Computed values

When hexagonal Al2CdO6Sn [P-6m2] is calculated with SCAN, the density of states N(E) averaged over approximately EF ± 0.2 eV is 0.102 states/eV per atom.
When trigonal NiPtS2 [P-3m1] (constrained to the PdPtS2 lattice) is calculated with DFT-PBE, the density of states N(E) averaged over approximately EF ± 0.2 eV is 0.618 states/eV per atom and the mean Fermi velocity ⟨vF⟩ is 3.144 10⁵ m/s.
We ran PET-MAD-S 1.6 (machine-learned potential) on antiperovskite InNSc3 and found that its mean atomic volume is 17.7 Å^3/atom. In the lab, it shows a volume of 17.60 Å³/atom (diffraction).
We ran MS2 on cubic rubidium lead iodide [Pm-3m] and found that its E_f is -1.08 eV atom⁻¹.
When tetragonal hafnium oxide is calculated with PBE0@PBE, the computed Eg^dir is 7.332 eV. When HfO2 (monoclinic, P21/c) is measured, the smallest direct gap is 5.61 eV (powder, 300 K, diffuse reflectance).
We ran DFT-PBE on trigonal HfN3SnTi [P3m1] and found that its ρ × λ parallel to the c axis is 1449 10⁻¹⁶ Ω m².
When Zn2HfSnO6 [R3] is calculated with DFT-r2SCAN, the mean atomic volume is 11.4 Å^3/atom.
We ran DFT-r2SCAN on trigonal CdHgSe4Zn2 [P3m1] (remark: doubtful: it includes the strain energy of another functional's geometry) and found that its E_f is -0.65 eV atom⁻¹.
We ran DFT-PBE on half-Heusler NiSiTi ((110) plane strained biaxially by -1.2%) and found that its strain-induced change in total energy is 4.588 meV per atom and its ⟨σ∥⟩ (tension positive) is -4.053 GPa.
When orthorhombic MgMnSc2 [Pmm2] (pressurized to 8 GPa) is calculated with DFT-PBE, the net spin moment is 0.42 μB/atom.
We ran DFT-PBEsol on hexagonal CuIr [P-6m2] and found that its lowest Γ-point phonon frequency excluding acoustic modes (imaginary reported as negative) is 104.9 1/cm.
We ran DFT-PBE on rhombohedral Al5As2P3 [R3m] (uniaxially strained by -1% along [0001]) and found that its ⟨ε⊥⟩ is 0.205 %.
When B2 NiAl [Pm-3m] is calculated with optB88-vdW, the density of states N(E) averaged over approximately EF ± 0.2 eV is 0.419 states/eV per atom, the mean Fermi velocity ⟨vF⟩ is 7.406 10⁵ m/s, the G_VRH is 70.66 GPa, the VRH Young's modulus is 184.1 GPa, the stiffness matrix element C11 is 205.4 GPa and the stiffness matrix element C12 is 131.0 GPa. In experiments on NiAl (Pm-3m), the shear modulus is 71.5 GPa (B2, 298 K), the Young's modulus is 188 GPa (B2, polycrystal, 298 K, stoichiometric), the C11 is 204.6 GPa (single crystal) and the C12 is 143.2 GPa (single crystal).
We ran DFT-HSE06 on a sheet of GeSSe3Sn and found that its computed Eg^dir is 1.023 eV.
When a sheet of germanium monosulfide (in-plane uniaxial ε = +1.6%, ⊥ shortest lattice translation, other dimensions kept constant) is calculated with HSE06@PBE, the computed energy gap is 1.96 eV.
We ran DFT-PBEsol on rhombohedral S8Sn3Zr [R-3m] ((0001) plane strained biaxially by +1.5%) (remark: without LO-TO splitting) and found that its ω_max(Γ) is 323 1/cm.
We ran rev-vdW-DF2 on monoclinic tin(IV) bromide [P2_1/c] (+2.25% shear, axes [010] and [001]) and found that its strain-induced change in total energy is 0.264 meV per atom and its tangential stress is 0.102 GPa.
We ran DFT-r2SCAN on ZrTiSi2 [Pmmm] (remark: doubtful: the k-mesh, or the interpolation on it, may be too coarse) and found that its density of states N(E) averaged over approximately EF ± 0.2 eV is 0.451 states/eV per atom and its mean Fermi velocity ⟨vF⟩ is 5.117 10⁵ m/s.
We ran DFT-r2SCAN on orthorhombic BiMnSn [Fmmm] and found that its net spin moment is 1.15 μB/atom.
When monoclinic MgO6Sn5 [Cm] is calculated with PBE+D3(BJ), the effective mass of electrons is 0.31 m₀.
When tetragonal GeSi7 [P-4m2] (-3% biaxial strain parallel to (001), zero out-of-plane strain) is calculated with GFN1-xTB (tight binding), the lowest Γ-point phonon frequency excluding acoustic modes (imaginary reported as negative) is 77.47 1/cm.
When PbCdCl4 [P2/m] is calculated with PBE0, the computed energy gap is 5.01 eV.
We ran SevenNet-0 (machine-learned potential) on rhombohedral AsFTl4 [R-3m] (uniaxially strained by +1% along [11-20]) and found that its strain-induced change in total energy is -0.339 meV per atom and its tension-positive uniaxial stress is -0.268 GPa.
When orthorhombic Ge4Si3Sn [Amm2] is calculated with DFT-PBEsol, the mean atomic volume is 23.1 Å^3/atom.
We ran r²SCAN+rVV10 on hexagonal ReS2Te2Zr [P-6m2] (pressurized to 1 GPa) and found that its density of states N(E) averaged over approximately EF ± 0.2 eV is 0.908 states/eV per atom.
We ran DFT-r2SCAN on tetragonal MgMnSe2 [P-4m2] and found that its net spin moment is 0.00 μB/atom.
We ran CHGNet 0.3.0 (machine-learned potential) on MnZnOTe [P3m1] (-2% biaxial strain in the (0001) plane) (remark: doubtful: it relaxed to a cell whose proportions differ from the given one's by over 8%) and found that its strain-induced change in total energy is 4.312 meV per atom and its ⟨σ∥⟩ (tension positive) is -1.532 GPa.
We ran DFT-PBEsol on tetragonal aluminum tantalate [I4_1md] and found that its lowest Γ-point phonon frequency excluding acoustic modes (imaginary reported as negative) is 98.23 1/cm, its relative permittivity εr (electronic contribution, averaged over directions) is 4.745, its n∞ (orientational average) is 2.178 and its birefringence Δn (ne − no) is 0.027.
When cubic barium zinc tungstate [Fm-3m] is calculated with MACE-MPA-0 (machine-learned potential), the mean atomic volume is 14.1 Å^3/atom. Experimentally, it has a volume of 13.37 Å³/atom (diffraction).
We ran DFT-PBEsol on CsCl-type CoFe ((001) plane strained biaxially by +2%) and found that its net spin moment is 2.25 μB/atom. Experimentally, unstrained CoFe (Pm-3m) has a saturation moment per atom of 2.5 μB (0 K).
When LaH2F [P6/mmm] is calculated with PW91, the lowest Γ-point phonon frequency excluding acoustic modes (imaginary reported as negative) is 74.67 1/cm.
When InGaAlAs3 [P3m1] is calculated with DFT-PBEsol, the mean atomic volume is 24.6 Å^3/atom.